Computed values

HSE06 gives Ga3Al2AsSb4 [R3m] (uniaxial strain ε = -0.8% along [0001]) a volume per atom of 27.8 Å^3/atom.

HSE06 predicts that Sr2Ag3In [Cm] (under 3 GPa) has a volume per atom of 25.7 Å^3/atom.

rVV10 gives TiMo2SnS8 [P2/m] a volume per atom of 20.4 Å^3/atom.

rSCAN predicts that V6RhGa [Pm-3] has a volume per atom of 13.3 Å^3/atom.

HSE06 predicts that Pb7Ge4Si [P3m1] has a volume per atom of 33.0 Å^3/atom.

HSE06+D3(BJ) predicts that Ta3S2 [I4/mmm] (remark: doubtful: this method may have relaxed the cell to another structure than the given one) has a volume per atom of 15.3 Å^3/atom. As measured, Ta3S2 (Aem2) has a volume of 18.05 Å³/atom (diffraction).

MACE-MPA-0 (machine-learned potential) gives NaMnSe2 [I-4m2] a volume per atom of 24.0 Å^3/atom.

r2SCAN predicts that MgTlF3 fluoroperovskite has a volume per atom of 13.6 Å^3/atom.

optPBE-vdW predicts that 3R β-CuCNS [R3m] (-1% uniaxial strain along [11-20]) has a volume per atom of 17.6 Å^3/atom. Experimentally, unstrained CuCNS (Pbca) has a volume of 16.53 Å³/atom (diffraction).

PBEsol gives MgZnSn [P63/mmc] a volume per atom of 20.2 Å^3/atom.

PBEsol gives Ag2CdPbS2Se2 [Fmm2] a volume per atom of 26.1 Å^3/atom.

PBEsol+D3 gives Cu2C4N2H4IBr [P1] a volume per atom of 13.4 Å^3/atom.

r2SCAN+D3(BJ)-ATM gives kesterite Cu2ZnGeTe4 (uniaxial strain ε = +2% along [100]) a volume per atom of 26.9 Å^3/atom.

WC gives MgGa2SnO6 [R3] a volume per atom of 10.7 Å^3/atom.

optB88-vdW predicts that L10 iron platinum (uniaxial strain ε = +3% along [100]) has a volume per atom of 14.2 Å^3/atom. Experiment gives unstrained FePt (P4/mmm) a volume of 13.70 Å³/atom (diffraction).

AM05 gives AlN [F-43m] a volume per atom of 10.5 Å^3/atom. In experiments on AlN (P63mc), the volume is 10.43 Å³/atom (diffraction).